Within r2SCAN, a neutral Zr vacancy in CaZrFe4Si4 (space group P4/mmm) (40-atom cell, from the pure elements) (remark: doubtful: it relaxed to a cell whose proportions differ from the given one's by over 8%) is found to have a defect formation enthalpy ΔHf of 4.36 eV. Within rev-vdW-DF2, a nanosheet of monoclinic PtSn2S6 (space group C2/m) (2L) is found to have an E_vac − E_CBM of 5.05 eV. tetragonal Ag8Y (space group I4/mmm) was studied in r²SCAN+D3(BJ) (remark: doubtful: it includes the strain energy of another functional's geometry), where its formation enthalpy equals -0.04 eV per atom. Within LDA, Ba4Mg4Bi2SbAsH4 (space group Pm) (remark: doubtful: it includes the strain energy of another functional's geometry) is found to have a formation enthalpy of -0.76 eV per atom. Within HSE06, Nb substituting for Ti (14-fold site) in Ti2Pt2Cu2InAl (space group P-4m2) (1 in 8) is found to have a substitutional energy of 0.76 eV. As measured, undoped Cs2Hg3Se4 (Ibam) has an optical gap of 2.1 eV (at an unstated temperature). Bi substituting for Hg (next to 4 Se) in Cs2Hg3Se4 (space group C2/m) (1 in 12) was studied in optPBE-vdW, where its calculated max. energy gap near EF equals 1.124 eV and its calculated E_gap (HOMO-LUMO) equals 0.000 eV. LiRaFeF6 (space group P312) was studied in HSE06, where its formation enthalpy equals -3.23 eV per atom. orthorhombic Pt3Ba2 (space group Cmce) was studied in PET-OMAD-S (machine-learned potential), where its bulk elastic modulus equals 78 GPa. As replacing O (site 1 of 2) in monoclinic Sn3O4 (tritin tetraoxide) (space group P21/c) (1 out of 16) was studied in HSE06+D3(BJ) (remark: doubtful: it includes the strain energy of another functional's geometry), where its substitutional energy equals 5.51 eV. orthorhombic Al4CaBaSe4Te4 (space group C222) was studied in r2SCAN, where its me* equals 0.45 mₑ. Within WC, the (11-20) surface of SnGeSeTe (space group R3m) (6.3 Å film) is found to have an E_vac − E_CBM of 4.25 eV. Within BEEF-vdW, Cl replacing Te (site 3 of 4) in monoclinic VMo3S4Te4 (space group Pm) (1 out of 8) is found to have a D(E) averaged from about 0.4 eV below to about 0.4 eV above EF of 0.508 states/eV per atom.